{"compound": "Bi2Sb4Se3Te6", "space_group": "#12", "system": "isolated sheet, 1 layer", "method": "PET-OMAD-S (machine-learned potential)", "remark": "doubtful: it includes the strain energy of another functional's geometry", "formation enthalpy [eV/atom]": -0.20}
{"compound": "PbAs2O6", "space_group": "P-31m", "method": "MACE-MPA-0 (machine-learned potential)", "formation enthalpy [eV/atom]": -1.45}
{"compound": "Fe6AlAsN2", "space_group": "#121", "method": "PBE", "formation enthalpy [eV/atom]": -0.16}
{"compound": "B33 ZrNi", "method": "PBE", "formation enthalpy [eV/atom]": -0.48, "experimental value": "formation enthalpy = -101 kJ/mol, or -0.5234 eV/atom (298 K, direct synthesis calorimetry)"}
{"compound": "ordered Cd0.2Hg0.8Te", "space_group": "#160", "method": "PET-MAD-S 1.6+D3(BJ) (machine-learned potential)", "formation enthalpy [eV/atom]": -0.26}
{"compound": "Sc2MnS3", "space_group": "#71", "method": "PET-OMat-S (machine-learned potential)", "remark": "not the ground state", "formation enthalpy [eV/atom]": -1.44}
{"compound": "Zn2SiGeAs4", "space_group": "#82", "method": "PBE", "formation enthalpy [eV/atom]": -0.18}
{"compound": "In5AlP6", "space_group": "#25", "method": "r2SCAN", "formation enthalpy [eV/atom]": -0.43}